First-principles data

Cd₄CaSrSe₆ (C2) by optB88-vdW (remark: doubtful: it includes the strain energy of another functional's geometry) -> ΔH_f -1.0 eV atom⁻¹
Hg₂Ca₂SiGe (P-6m2) by GGA-PBEsol -> lowest zone-center optical phonon frequency (negative if imaginary) -83.02 cm-1
B2 NiAl (Pm-3m), +2.25% shear strain between [001] and [110] by r²SCAN+rVV10 -> electronic density of states near the Fermi level (within about 0.2 eV) 0.400 states/eV per atom, mean magnitude of the group velocity on the Fermi surface 7.198 10⁵ m/s, E_strain 2.682 meV atom⁻¹, shear stress 3.256 GPa
Ni₂Rh₂AsP (P4mm) by MS-PBEl (remark: doubtful: it includes the strain energy of another functional's geometry) -> ΔH_f -0.5 eV atom⁻¹
GaZr₂ (P6₃/mmc) by r²SCAN -> bulk resistivity × MFP, c direction 7.043 10⁻¹⁶ Ω m²
hafnon (hafnium orthosilicate), +3% biaxial strain in the (001) plane, other dimensions held by r²SCAN (remark: without LO-TO splitting) -> highest-frequency Γ mode without LO–TO splitting 964 cm-1; vs lab value: unstrained HfSiO4 (I41/amd): highest zone-centre phonon = 1018 cm⁻¹ (Raman spectroscopy)
SnPdSc (F-43m) by MS2 -> average volume per atom 21 Å³/atom
Co₂GeS₄ (I-42m) by MACE-MPA-0 (machine-learned potential) -> ΔH_f -0.2 eV atom⁻¹
Mg₃CdS₂Te₂ (Pm), +1.5% biaxial strain in the (001) plane, other dimensions held by HSE -> calculated minimum vertical band gap 1.854 eV
GaPbTi₂Zr₂ (I4mm) by r²SCAN -> lowest zone-center optical phonon frequency (negative if imaginary) 83.03 cm-1
AlZnSiN₃ (P2₁) by evGW0@r²SCAN -> calculated electronic band gap 5.4 eV
AlGaZnSe₃Te (P1) by r²SCAN -> calculated electronic band gap 2.2 eV
PbHgF₆ (R-3) by HSE -> calculated minimum vertical band gap 3.063 eV
Ge₂BiSbSe₅ (Cm), -1% uniaxial strain along [100] by r²SCAN (remark: without LO-TO splitting) -> highest-frequency Γ mode without LO–TO splitting 207 cm-1
Li₃SbO₄ (lithium orthoantimonate) (P-43n) by r²SCAN (remark: doubtful) -> hole eff. mass (directional harmonic avg.) 1.681 m₀
MoMg₃P₄ (Pmn2₁), -1% uniaxial strain along [100] by TM -> average volume per atom 23 Å³/atom
ScAl2N3 (P-6m2), -0.75% uniaxial strain along [1-100] by GGA-PBEsol -> calculated minimum vertical band gap 2.471 eV
Au₂Pt (C2/m), +1.2% uniaxial strain along [100] by HSE -> calculated electronic band gap 0.0 eV
BiCsSTe (R3m) by PET-OMat-S+D3(BJ) (machine-learned potential) -> bulk modulus K 32 GPa
cristobalite-type PNO (I2₁2₁2₁) by GGA-PBEsol (remark: without LO-TO splitting) -> highest-frequency Γ mode without LO–TO splitting 1255 cm-1
Zn₃S₂Te (I-4m2) by DFT-LDA -> average volume per atom 22 Å³/atom
Au₂ScYMg (I-4m2) by SevenNet-0 (machine-learned potential) -> average volume per atom 23 Å³/atom
Ga₃GdO₆ (C2/m) by GGA-PBEsol -> ΔH_f -2.3 eV atom⁻¹
2H-tin(IV) sulfide (P-3m1), +2.25% shear strain between [0001] and [11-20] by PET-OMAD-S+D3(BJ) (machine-learned potential) (remark: doubtful: it relaxed to a cell whose proportions differ from the given one's by over 8%) -> E_strain 0.542 meV atom⁻¹, shear stress 0.364 GPa
BeMgSn2As4 (I-4) by GGA-PBEsol (remark: doubtful) -> average κ_L at room temperature 11.89 W/m·K, lattice thermal conductivity κ_⊥ (normal to c) at room temperature 12.00 W/m·K, κ_L along the c axis at room temperature 11.68 W/m·K, orientation-averaged phonon thermal conductivity at room temperature for isotopically pure material 12.20 W/m·K
MoTaNbC3 (P-3m1) by MS-B86bl -> ΔH_f -0.3 eV atom⁻¹
Ba3SeTe2 (P-3m1) by GGA-PBEsol (remark: without LO-TO splitting) -> highest-frequency Γ mode without LO–TO splitting 137 cm-1
Rb2TlSbO4 (Imm2) by AM05 (remark: doubtful) -> hole eff. mass (directional harmonic avg.) 1.222 m₀
MgGa2PbN4 (I-42m) by GGA-PBEsol -> elastic Debye temperature θ_D 452.0 K
CrZnF₆ (R-3), +1.2% uniaxial strain along [0001] by GGA-PBEsol -> lowest zone-center optical phonon frequency (negative if imaginary) 111.3 cm-1
Mo₅W₂Nb (I4/mmm) by r²SCAN -> ΔH_f -0.1 eV atom⁻¹
GaV₂ (I4/mmm), on the lattice of V2Al by MS-PBEl -> electronic density of states near the Fermi level (within about 0.2 eV) 0.820 states/eV per atom, mean magnitude of the group velocity on the Fermi surface 2.955 10⁵ m/s